Computed values

* SiGeO4 [C2221]: DFT-r2SCAN atomic volume 14 Å^3/atom
* Ge5Si4C3 [Cm, No. 8]: MACE-MPA-0 (machine-learned potential) atomic volume 16 Å^3/atom
* cubic NaTaO3: SevenNet-0 (machine-learned potential) atomic volume 13 Å^3/atom [lab value: volume = 12.15 Å³/atom (diffraction)]
* Li2TaNbO6 [R3, No. 146]: DFT-PBEsol atomic volume 11 Å^3/atom